Computed values

When TiSiN₂O (Cc, monoclinic) is calculated with DFT-PBEsol, the formation energy is -1.72 eV per atom. We ran MS2 on Ir3ZnN (Pm-3m) and found that its near-Fermi-level density of states (DOS, window half-width ≈ 0.2 eV) is 0.769 states/eV per atom. We ran PW91 on Ru₃O₈ (Cmmm, orthorhombic) and found that its near-Fermi-level density of states (DOS, window half-width ≈ 0.4 eV) is 0.547 states/eV per atom. We ran DFT-PBE on rutile TiO₂ (P4₂/mnm, tetragonal) (at 6 GPa) and found that its mean atomic volume is 10.4 Å^3/atom. Measurements on TiO2 (P42/mnm) at ambient pressure find a volume of 10.38 Å³/atom (diffraction). When HgCd₃S₂Se₂ (P3m1, trigonal) ((0001) biaxial strain, ε = +2%) is calculated with DFT-PBEsol (remark: without LO-TO splitting), the top zone-centre optical mode is 276 1/cm. When HfMnZn (Ama2, orthorhombic) is calculated with DFT-PBEsol, the near-Fermi-level density of states (DOS, window half-width ≈ 0.4 eV) is 0.933 states/eV per atom and the largest on-site spin moment is 0.003 μB. We ran SCAN on BaCaHf2O6 (P4/mmm) and found that its computed lowest direct band-gap energy E_dir is 4.442 eV. We ran DFT-PBEsol on HfWO5 (Pm) (+4.5% biaxial strain in the (100) plane, other dimensions held) and found that its strain-induced change in total energy is 54.18 meV per atom and its average of the two in-plane principal stresses (tension taken as positive) is 13.96 GPa. When LaBi₃O₈ (Cm, monoclinic) ((100) biaxial strain, ε = +4.5%) is calculated with MACE-MPA-0 (machine-learned potential), the mean atomic volume is 16.5 Å^3/atom. We ran DFT-PBE on Hf5Al2C3 (R-3m) (-3.6% uniaxial strain along [11-20]) and found that its near-Fermi-level density of states (DOS, window half-width ≈ 0.2 eV) is 0.259 states/eV per atom, its strain-induced change in total energy is 20.48 meV per atom and its stress along the uniaxial loading direction (positive for tension) is -11.60 GPa. When α-Fe (uniaxial strain ε = -3.6% along [001]) is calculated with EAM (force field), the mean atomic volume is 11.7 Å^3/atom. As measured, unstrained Fe (Im-3m) has a volume of 11.84 Å³/atom (diffraction). When Li₂SbNbO₆ (R3̄, rhombohedral) is calculated with LAK (remark: doubtful: it includes the strain energy of another functional's geometry), the formation energy is -2.35 eV per atom.